Simulation summary

[LDA (VWN)] BaAlGeH (P3m1), -1% biaxial strain in the (0001) plane (remark: doubtful): hole eff. mass (directional harmonic avg.) = 0.489 m_e
[DFT-PBEsol] fluorite-type PtGa2: lattice parameter a = 5.922 Å, density = 10.70 g/cm3, mean nearest-neighbour distance = 2.564 Å; vs lab value: a = 5.92 Å (fluorite, 298 K)
[MS2] TiAu2Al (Fm-3m), keeping the ScAu2Al lattice (remark: doubtful): average Fermi velocity = 4.658 10⁵ m/s
[WC] HfNb2CN2 (P-3m1): density of states within about 0.2 eV of the Fermi energy = 0.379 states/eV per atom
[DFT-PBE] hexagonal close-packed Li: volume per atom = 20.1 Å³ per atom; vs lab value: volume 21.34 Å³/atom (78 K, diffraction)
[DFT-PBEsol] cassiterite (SnO2): computed minimum direct energy gap = 0.876 eV; vs lab value: band gap 3.54 eV
[PET-OMAD-S (machine-learned potential)] α-Ti (P63/mmc), -2.4% biaxial strain in the (0001) plane: lowest q = 0 optical phonon frequency ν_opt (minus sign if imaginary) = 116.0 cm^-1
[EAM (force field)] purple plague (AuAl2) (Fm-3m), -1% biaxial strain in the (001) plane: volume per atom = 20.1 Å³ per atom; vs lab value: unstrained AuAl2 (Fm-3m): volume 18.00 Å³/atom (diffraction)
[DFT (LDA)] galena (PbS) (Fm-3m) (remark: doubtful): mean linear expansion coefficient α at room temperature = 17.76 ppm/°C; vs lab value: linear thermal expansion coefficient 19 10⁻⁶/K (cubic, single crystal)
[PET-OMAD-S (machine-learned potential)] Pt2Ga3 (P-3m1): volume per atom = 16.3 Å³ per atom; vs lab value: volume 15.95 Å³/atom (diffraction)
[DFT-PBEsol] CdBeSSe (P3m1): C13 = 43.18 GPa, C33 = 155.3 GPa, C44 = 22.10 GPa, νH = 0.321, longitudinal acoustic velocity (polycrystalline average) = 4.657 km/s, transverse acoustic velocity vT in polycrystalline form = 2.393 km/s
[DFT-PBEsol] hexagonal MoP, at a pressure of 4 GPa: B0 = 256 GPa; vs lab value: MoP (WC-type hexagonal, P-6m2): bulk modulus 213 GPa (powder, 300 K, high-pressure synchrotron XRD)